{"compound": "InPt₃", "space_group": "C2/m, monoclinic", "system": "Sn_In, 1-in-8 replacement", "method": "r²SCAN+rVV10+SOC", "density of electronic states g(E) within roughly 0.4 eV on either side of the Fermi level [states/eV per atom]": 0.570}
{"compound": "Ni5Ge", "space_group": "C2/m", "method": "DFT-PBEsol", "remark": "without LO-TO splitting", "ω_max(Γ) [cm-1]": 298}
{"compound": "Ag₂GaMg₆", "space_group": "P-3m1, trigonal", "system": "neutral V_Ag, 36-site supercell", "method": "DFT-PBEsol", "density of electronic states g(E) within roughly 0.4 eV on either side of the Fermi level [states/eV per atom]": 0.315}
{"compound": "CaCu2AlS4", "space_group": "I-42m", "system": "Ge substituting for Al, 1 in 4", "method": "DFT-r2SCAN", "substitution energy [eV]": 1.85}
{"compound": "CuAgCdGeTe4", "space_group": "C2", "method": "PET-MAD-S 1.6+D3(BJ) (machine-learned potential)", "atomic volume [Å^3/atom]": 29.9}
{"compound": "AgCs₄Cu₃O₄", "space_group": "Fmm2, orthorhombic", "method": "DFT-PBEsol", "G_VRH [GPa]": 9.15, "isotropic Young's modulus in the Voigt–Reuss–Hill (VRH) scheme [GPa]": 24.58, "highest Γ-point phonon frequency of the simulation cell [cm-1]": 606.0, "excess enthalpy over a mechanical mixture of I4/mmm CsAgO and I4/mmm CsCuO [meV per atom]": -0.002, "Voigt-Reuss-Hill Poisson ratio ν_VRH": 0.344, "longitudinal sound speed in the polycrystalline material [km s⁻¹]": 2.746}
{"compound": "AgScSe₂", "space_group": "P-3m1, trigonal", "method": "DFT-r2SCAN", "bulk elastic modulus [GPa]": 69}
{"compound": "Sc₂Se₃", "space_group": "R-3m, rhombohedral", "method": "rVV10", "E_form [eV per atom]": -1.64}
{"compound": "La6SbBi5", "space_group": "C2/m", "system": "(010) surface, 13.9 Å film", "method": "DFT-r2SCAN", "work function Φ [eV]": 3.50}
{"compound": "(10-10)-oriented Al₃Ir₂PdZr₃ surface", "space_group": "P-62m, hexagonal", "system": "film thickness 18.5 Å", "method": "HISS", "work function Φ [eV]": 3.96}
{"compound": "AlGa₃P₂Sb₂", "space_group": "P3m1, trigonal", "system": "neutral V_Sb (next to 3 Al and 1 Ga), 32-site supercell", "method": "mBEEF", "density of electronic states g(E) within roughly 0.4 eV on either side of the Fermi level [states/eV per atom]": 0.120}
{"compound": "(11-20)-oriented Ba₂NiRh surface", "space_group": "R3m, rhombohedral", "system": "film thickness 4.2 Å", "method": "DFT-r2SCAN", "E_surf [J/m2]": 0.62}
{"compound": "(010)-oriented InScZr₄ surface", "space_group": "Cmmm, orthorhombic", "system": "film thickness 21.2 Å", "method": "DFT (LDA)", "work function Φ [eV]": 3.48}
{"compound": "Al₃Ir", "space_group": "P6₃/mmc, hexagonal", "method": "DFT (LDA)", "E_form [eV per atom]": -0.66}
{"compound": "cubic PdSe₂", "method": "DFT-HSE06", "atomic volume [Å^3/atom]": 19.9, "experiment": "PdSe2 (Pbca): volume 21.20 Å³/atom (diffraction)"}
{"compound": "AgAuMgY", "space_group": "F-43m, cubic", "method": "DFT-PBEsol", "lowest zone-center optical phonon frequency (negative if imaginary) [cm-1]": 66.61}
{"compound": "(110)-oriented Al₅CoPd₄ surface", "space_group": "P4/mmm, tetragonal", "system": "film thickness 4.2 Å", "method": "HISS", "magnetic moment [μB/atom]": 0.17}
{"compound": "MnSn₂", "space_group": "I4/mcm, tetragonal", "system": "Nb_Mn, 1-in-8 replacement", "method": "DFT-PBEsol", "remark": "doubtful", "substitution energy [eV]": -0.23}
{"compound": "AlRu₄TaTi₂", "space_group": "P4/mmm, tetragonal", "system": "Fe_Ru, 1-in-16 replacement", "method": "DFT-PBEsol", "density of electronic states g(E) within roughly 0.4 eV on either side of the Fermi level [states/eV per atom]": 0.226}
{"compound": "BaOsTeO6", "space_group": "P312", "system": "neutral O vacancy, 27-atom cell, from the pure elements", "method": "DFT-PBEsol", "formation energy E_f [eV]": 3.02}
{"compound": "O₈V₂Zn₃", "space_group": "Cmce, orthorhombic", "system": "Cd_V, 1-in-4 replacement", "method": "LDA+U", "remark": "doubtful: the moment doesn't fit the electron count, so bands are partly filled on this k-mesh", "total magnetization of the cell [μB]": 2.5, "largest on-site spin moment [μB]": 0.705}
{"compound": "TaFeGe", "space_group": "P63mc", "system": "(11-20) surface, 4.1 Å film", "method": "DFT-HSE06", "density of electronic states g(E) within roughly 0.2 eV on either side of the Fermi level [states/eV per atom]": 0.331, "spin polarisation near the Fermi level [%]": 23.99, "largest on-site spin moment [μB]": 3.158}
{"compound": "CuGe₂Ni₅", "space_group": "Pbam, orthorhombic", "system": "neutral Ni_Cu, 32-site supercell", "method": "DFT-r2SCAN", "density of electronic states g(E) within roughly 0.4 eV on either side of the Fermi level [states/eV per atom]": 0.489}
{"compound": "NiPZr₄", "space_group": "P4/mcc, tetragonal", "method": "r²SCAN+rVV10+SOC", "density of electronic states g(E) within roughly 0.4 eV on either side of the Fermi level [states/eV per atom]": 0.848}
{"compound": "(010)-oriented BiO₈SbSc₂ surface", "space_group": "Cmmm, orthorhombic", "system": "film thickness 3.5 Å", "method": "DFT-PBEsol", "conduction band minimum below the vacuum level [eV]": 5.44}
{"compound": "Ge₂Hf₃", "space_group": "P4/mbm, tetragonal", "system": "Pt_Ge, 1-in-12 replacement", "method": "HISS", "density of electronic states g(E) within roughly 0.4 eV on either side of the Fermi level [states/eV per atom]": 0.485}
{"compound": "ordered RbCl₀.₇₅Br₀.₂₅", "space_group": "I4/mmm, tetragonal", "method": "DFT-HSE06", "a [angstrom]": 6.749, "c [angstrom]": 13.47}
{"compound": "Mg₃MnO₄", "space_group": "Cmmm, orthorhombic", "system": "Al_Mn, 1-in-8 replacement", "method": "PBEsol+SOC", "remark": "doubtful: the moment doesn't fit the electron count, so bands are partly filled on this k-mesh", "total magnetization of the cell [μB]": 5.17, "largest on-site spin moment [μB]": 4.313, "largest single-atom μ_orb (magnitude) [μB]": 0.027}
{"compound": "AuNi₂Sn", "space_group": "I4/mmm, tetragonal", "method": "DFT-HSE06", "remark": "doubtful: it includes the strain energy of another functional's geometry", "E_form [eV per atom]": -0.11}
{"compound": "MgScS2", "space_group": "R-3m", "method": "PET-MAD-S 1.6 (machine-learned potential)", "E_form [eV per atom]": -1.85}
{"compound": "CaLa2CBi", "space_group": "P4/mmm", "method": "optB86b-vdW", "density of electronic states g(E) within roughly 0.4 eV on either side of the Fermi level [states/eV per atom]": 0.549}
{"compound": "Cd₂MgS₄Zn", "space_group": "P-42m, tetragonal", "method": "PET-OMAD-S (machine-learned potential)", "atomic volume [Å^3/atom]": 22.7}